First-principles data

At the r2SCAN meta-GGA level, Mg8S4Se3Te [#156] shows a formation enthalpy of -1.48 eV per atom. At the HSE06@PBE level, anatase-type ZrO2 shows a calculated minimum vertical band gap of 6.146 eV. Experiment gives ZrO2 (monoclinic, P21/c) a smallest direct gap of 5.3 eV (electron energy loss spectroscopy). According to GGA-PBE, CsNdO2 [#141] (remark: doubtful) has a formation enthalpy of -2.23 eV per atom. According to r2SCAN meta-GGA, SnSi7 [#38] ((001)-plane biaxial strain: -2%) has a longest center-to-vertex distance in the Sn coordination polyhedron of 2.515 Å and a relative change in the (001) interplanar spacing of 1.495 %. According to PET-OMat-S (machine-learned potential), wurtzite AlSb (-0.75% [0001] uniaxial strain) has a cell volume per atom of 30.1 Å^3/atom. Experiment gives unstrained AlSb (F-43m) a volume of 28.86 Å³/atom (diffraction). At the GGA-PBEsol level, TaNb2P3 [Imm2] (+1.5% shear strain between [010] and [100]) shows a mean NN distance of 2.506 Å, a smallest first-neighbour distance of phosphorus of 2.504 Å and a longest center-to-vertex distance in the P coordination polyhedron of 2.542 Å. At the GGA-PBE level, ScTaO4 [#65] ((001)-plane biaxial strain: -2.4%) shows a calculated minimum vertical band gap of 2.604 eV. At the GGA-PBE level, TmTb2Co3Al8 [#71] shows an a of 4.196 Å, a lattice constant b of 9.666 Å and a c-axis length of 12.19 Å. According to r2SCAN meta-GGA, Sc2Ge2S5 [#164] has a mh* (harmonic average over directions) of 0.378 mₑ. At the WC level, CaHg5 [P6/mmm] shows a density of electronic states g(E) within roughly 0.2 eV on either side of the Fermi level of 0.381 states/eV per atom. At the GGA-PBEsol level, GeSi3O8 [#65] shows a calculated VBM–CBM gap of 3.53 eV. According to GGA-PBE, ZrWN2 [P-6] (-3% biaxial strain in the (0001) plane, other dimensions held) has a density of electronic states g(E) within roughly 0.4 eV on either side of the Fermi level of 0.152 states/eV per atom, an energy relative to the unstrained structure of 47.51 meV/atom and an average in-plane stress (tensile positive) of -22.40 GPa. According to GGA-PBEsol, HfTi2NbO8 [#65] has a calculated VBM–CBM gap of 0.00 eV. According to MACE-MPA-0 (machine-learned potential), Bi4AsO4I [C2/m] (remark: without LO-TO splitting) has a highest phonon wavenumber at q = 0 (without LO–TO splitting) of 459 cm⁻¹. At the CHGNet 0.3.0 (machine-learned potential) level, CuMnO2 [#2] shows a cell volume per atom of 12.1 Å^3/atom. Experimentally, CuMnO2 (C2/m) has a volume of 11.38 Å³/atom (diffraction). At the GGA-PBE level, HfMoO5 [#31] shows a cell volume per atom of 14.5 Å^3/atom.